Simulation summary

ScAgS2 (P3m1) by HSE06 => cell volume per atom 21.0 A^3/atom
InAl2Bi3 (Imm2) by PET-OMat-S (machine-learned potential) => cell volume per atom 35.7 A^3/atom
Cd7HgSe8 (P3m1) by r2SCAN => cell volume per atom 29.0 A^3/atom
TiCuAl4 (Amm2) by rMS-RPBEl => cell volume per atom 15.2 A^3/atom
AgScPbO4 (I-4) by WC (remark: doubtful: it relaxed to a cell whose proportions differ from the given one's by over 8%) => cell volume per atom 18.2 A^3/atom
PtPdAgIn (Pmmm) by r2SCAN => cell volume per atom 16.6 A^3/atom
MgZnSSe (Pmm2), (001)-plane biaxial strain: +2% by r2SCAN => cell volume per atom 23.0 A^3/atom
Ga2SnTe4 (C2/m) by r2SCAN (remark: doubtful: this method may have relaxed the cell to another structure than the given one) => cell volume per atom 33.7 A^3/atom
Be2AsN3 (Cmc21), at 10 GPa by r2SCAN => cell volume per atom 8.2 A^3/atom
InAl2GaTeSe3 (Cm) by rev-vdW-DF2 => cell volume per atom 28.3 A^3/atom
IrCu2Al4 (Cmmm) by PBEsol => cell volume per atom 14.3 A^3/atom
Al4N3Sb (Pm) by LDA => cell volume per atom 14.6 A^3/atom
silver orthothiophosphate (Ag3PS4) (P-43m), (111)-plane biaxial strain: +0.5% by PET-MAD-S 1.6 (machine-learned potential) => cell volume per atom 22.0 A^3/atom [lab value: unstrained Ag3PS4 (Pmn21): volume = 21.32 Å³/atom (diffraction)]
WCdAl2 (I4/mmm) by HSE06 => cell volume per atom 16.2 A^3/atom
Pb2SeTe (P3m1), at 0.5 GPa by PET-MAD-S 1.6 (machine-learned potential) => cell volume per atom 39.3 A^3/atom
K2TlVSe4 (I-42m), at 1 GPa by PBEsol => cell volume per atom 27.9 A^3/atom